Computed values

We ran BLYP on RuMnV4 in P4/mmm, #123 (+1.5% shear strain between [100] and [001]) and found that its DOS within ~0.2 eV of EF is 0.673 states/eV per atom. When TiBaP2 in R-3m, #166 is calculated with HSE06, the lowest ω_opt(Γ) (< 0 if imaginary) is 109.7 cm⁻¹. When Ga6Ca4O12S in I-43m, #217 is calculated with SevenNet-l3i5+D3(BJ) (machine-learned potential), the aggregate compressional wave velocity VP is 5.848 km/s, the transverse acoustic velocity vT in polycrystalline form is 2.565 km/s and the Debye temperature from elastic constants is 333.7 K. Experiment gives IrSi (Pnma) a volume of 13.99 Å³/atom (diffraction). We ran PBEsol on iridium monosilicide in P2_1/c, #14 and found that its volume is 13.6 Å3/atom. When CrSrO2 in P4/mmm, #123 is calculated with HSE06, the cell parameter a is 3.993 Å, the c-axis length is 3.432 Å, the theoretical density is 5.208 g/cm³, the mean distance to the closest neighbouring atom is 2.156 Å, the shortest Cr nearest-neighbour distance is 1.997 Å and the maximum first-shell bond length around chromium is 1.997 Å. When NiSr2F6 in Cmce, #64 is calculated with PBEsol, the theoretical density is 4.376 g/cm³, the mean distance to the closest neighbouring atom is 2.163 Å, the cell parameter a is 16.47 Å, the b lattice parameter is 5.663 Å, the c-axis length is 5.662 Å and the Ni-site bond length averaged over the 4 nearest neighbours is 1.928 Å. When Pd5Ni5Ta2 in Pmmm, #47 is calculated with PET-OMat-S (machine-learned potential), the volume is 13.8 Å3/atom. We ran r2SCAN on Ni2La3S6 in I4/mmm, #139 (-1.2% biaxial strain in the (001) plane) and found that its DOS within ~0.4 eV of EF is 0.435 states/eV per atom, its E(ε) − E(0) is 3.692 meV atom⁻¹ and its mean in-plane stress σ∥ (positive = tensile) is -2.289 GPa. When Pd2NiSi2 in P3m1 is calculated with PBEsol+DMFT, the calculated electronic band gap is 0.00 eV. We ran vdW-DF3-opt2 on ZrAu3NaTe4 in Imm2, #44 and found that its energy per atom referenced to the P-43m atomic arrangement is 57.79 meV atom⁻¹. When Fe3GeO4 in I-42m, #121 (at 6 GPa) is calculated with r2SCAN (remark: not the ground state), the cell parameter a is 4.540 Å, the c-axis length is 9.529 Å, the theoretical density is 5.143 g/cm³, the mean distance to the closest neighbouring atom is 1.969 Å, the shortest O nearest-neighbour distance is 1.930 Å and the maximum first-shell bond length around oxygen is 2.217 Å. When Rb4Ta3NbO12 in Im-3m is calculated with PBEsol, the formation energy per atom is -2.64 eV/atom. When L10 FeNi is calculated with HSE06 (remark: doubtful: it includes the strain energy of another functional's geometry), the energy relative to the P42/mmc phase is 2.20 meV atom⁻¹. When GaCd3In4Zr8 in I4/mmm, #139 (-0.5% uniaxial strain along [001]) is calculated with PET-OMAD-S (machine-learned potential), the volume is 20.5 Å3/atom. When Fe2CaC2 in I4/mmm, #139 is calculated with PET-OMat-S (machine-learned potential), the G_VRH is 66.45 GPa, the Young's modulus E in the Hill approximation is 166.6 GPa, the elastic modulus C11 is 289.4 GPa, the elastic modulus C12 is 84.32 GPa, the elastic modulus C13 is 36.63 GPa and the elastic modulus C33 is 168.9 GPa. When NiCo3Rh in Imm2, #44 is calculated with HLE17, the magnetic moment is 0.00 Bohr magnetons per atom.